Computed values

With DFT (r2SCAN), we obtain for Ge2Si3 (space group C2/m) a cell length a of 20.29 angstrom, a unit-cell parameter b of 3.914 angstrom, a cell length c of 5.520 angstrom, a mass per unit volume of 3.613 g cm⁻³, an average nearest-neighbor distance ⟨dNN⟩ of 2.373 angstrom and a conventional-cell β of 105.8 °.
As measured, HfO2 (tetragonal, P42/nmc) has a density of 10 g/cm³ (high-temperature form). With DFT-LDA, we obtain for rutile hafnium oxide a cell length a of 4.777 angstrom, a cell length c of 3.180 angstrom, a mass per unit volume of 9.634 g cm⁻³, an average nearest-neighbor distance ⟨dNN⟩ of 2.060 angstrom and a shortest nearest-neighbor distance of 2.060 angstrom.
Calculations on Y2PCl3 (space group P4/mmm) with DFT (PBEsol) yield a cell length a of 5.472 angstrom and a cell length c of 5.229 angstrom.
Calculations on Na3HF2 (space group C2/m) with DFT (PBE) yield a cell length a of 10.60 angstrom, a unit-cell parameter b of 4.730 angstrom, a cell length c of 6.699 angstrom, a mass per unit volume of 2.252 g cm⁻³, an average nearest-neighbor distance ⟨dNN⟩ of 2.351 angstrom and a conventional-cell β of 108.5 °.
Calculations on InScYN3 (space group I4mm) with DFT (PBEsol) yield a cell length a of 3.304 angstrom, a cell length c of 14.01 angstrom, a mass per unit volume of 6.311 g cm⁻³, an average nearest-neighbor distance ⟨dNN⟩ of 2.251 angstrom and a shortest nearest-neighbor distance of 2.207 angstrom.
Calculations on a B-on-Si substitution (B_Si) (site 2 of 4) in Ge2Si (space group Pm) (1 of 8 replaced) with DFT (r2SCAN) yield a cell length a of 5.516 angstrom, a unit-cell parameter b of 3.899 angstrom, a cell length c of 11.73 angstrom, a mean dopant–neighbour distance over the 4 closest atoms of 2.115 angstrom and a relative change in mean atomic volume of -3.385 %.
With DFT (PBEsol), we obtain for ZnSnAl4O8 (space group C2/m) a cell length a of 10.09 angstrom, a unit-cell parameter b of 6.018 angstrom, a cell length c of 5.810 angstrom and a conventional-cell β of 122.8 °.
Calculations on GaAlCu2O4 (space group P-3m1) with DFT (PBE) yield a cell length a of 2.948 angstrom, a cell length c of 11.48 angstrom, a mass per unit volume of 5.529 g cm⁻³, an average nearest-neighbor distance ⟨dNN⟩ of 1.898 angstrom and a shortest nearest-neighbor distance of 1.871 angstrom.
In the lab, CdMg3 (P63/mmc) shows a = 6.28, c = 5.08 Å (DO19). Calculations on Ni3Sn-type CdMg3 with DFT (PBE) yield a cell length a of 6.312 angstrom, a cell length c of 5.066 angstrom, a mass per unit volume of 3.521 g cm⁻³, an average nearest-neighbor distance ⟨dNN⟩ of 3.112 angstrom and a shortest nearest-neighbor distance of 3.112 angstrom.
Calculations on a S-on-Br substitution (S_Br) in α-titanium nitride bromide (12.5% S substitution) with PBE+D3(BJ) yield a cell length a of 3.320 angstrom, a unit-cell parameter b of 3.926 angstrom, a cell length c of 8.232 angstrom, a mean dopant–neighbour distance over the 2 closest atoms of 2.418 angstrom and a relative change in mean atomic volume of -1.185 %.
Calculations on B substituting for C (next to 1 Si) in PbSi2C3 (space group P63mc) (1 in 18) with DFT (r2SCAN) yield a cell length a of 3.277 angstrom, a cell length c of 16.56 angstrom, a ⟨dNN⟩ at the dopant site of 1.933 angstrom and a relative change in mean atomic volume of 0.574 %.
Calculations on a N-on-O substitution (N_O) in InAuO2 (space group R-3m) (7.14% N substitution) with DFT (r2SCAN) yield a cell length a of 3.315 angstrom, a cell length c of 18.63 angstrom, a mean dopant–neighbour distance over the 4 closest atoms of 2.104 angstrom and a relative change in mean atomic volume of -0.272 %.
With DFT (PBEsol), we obtain for SnGe3 (space group P3m1) a cell length a of 4.154 angstrom, a cell length c of 6.874 angstrom, a mass per unit volume of 5.442 g cm⁻³, an average nearest-neighbor distance ⟨dNN⟩ of 2.511 angstrom and a shortest distance between non-H atoms of 2.468 angstrom.
Experiment gives SnCa (Cmcm) a = 4.81, b = 11.54, c = 4.35 Å (base-centered orthorhombic Cmcm, single crystal, single-crystal X-ray diffraction, on the paper's own axes). Calculations on SnCa (space group Cmcm) with DFT (PBE) yield a cell length a of 4.818 angstrom, a unit-cell parameter b of 11.62 angstrom, a cell length c of 4.397 angstrom, a mass per unit volume of 4.286 g cm⁻³, an average nearest-neighbor distance ⟨dNN⟩ of 3.111 angstrom and a shortest nearest-neighbor distance of 2.960 angstrom.
With DFT (PBE), we obtain for O substituting for N (site 2 of 4) in WMoN2 (space group P3m1) (1 in 16) a cell length a of 2.859 angstrom, a cell length c of 11.58 angstrom, a mean dopant–neighbour distance over the 6 closest atoms of 2.263 angstrom and a relative change in mean atomic volume of 0.599 %.
Calculations on an Al-on-Ga substitution (Al_Ga) in CsCl-type GaIr (1 of 16 replaced) with DFT (PBEsol) yield a cell length a of 3.020 angstrom, a mean dopant–neighbour distance over the 8 closest atoms of 2.605 angstrom and a relative change in mean atomic volume of -0.139 %.